DFT results

Q: What does HSE06 give for Heusler MnCo2Si (-2.4% biaxial strain in the (001) plane)?
A: The magnetic moment is 1.25 μB per atom.
Experiment gives unstrained MnCo2Si (L2_1 full Heusler, Fm-3m) a saturation moment per atom of 1.268 μB (4 K, neutron diffraction).

Q: What does HSE06 give for Y3Ru2Sn (P4/mmm) (remark: without LO-TO splitting)?
A: The highest zone-center phonon is 225 cm⁻¹.

Task: estimate the MACE-MPA-0 (machine-learned potential) result for Ru2RhCo4Ni (P4/mmm).
Answer: elastic constant C44 157.1 GPa, Poisson's ratio (Hill average) 0.262, longitudinal speed of sound in a polycrystal 6.236 km/s, transverse speed of sound in a polycrystal 3.540 km/s and elastic Debye temperature 508.7 K

Q: What does r2SCAN+D3(BJ)-ATM give for C13H10N4O5 (C2) (at 0.5 GPa)?
A: The volume is 9.3 Å³ per atom.
In the lab, C13H10N4O5 (C2) at ambient pressure shows a volume of 9.89 Å³/atom (120 K, diffraction).